DFT results

| formula | space group | case | method | remark | highest-frequency Γ mode without LO–TO splitting [cm^-1] | lab value |
|---|---|---|---|---|---|---|
| chromium disilicide | P6$_{4}$22 | -1.5% (0001) biaxial strain | DFT (LDA) | without LO-TO splitting | 501 | unstrained CrSi2 (P6422): highest zone-centre phonon 456 cm⁻¹ (single crystal, 295 K, circularly polarised Raman) |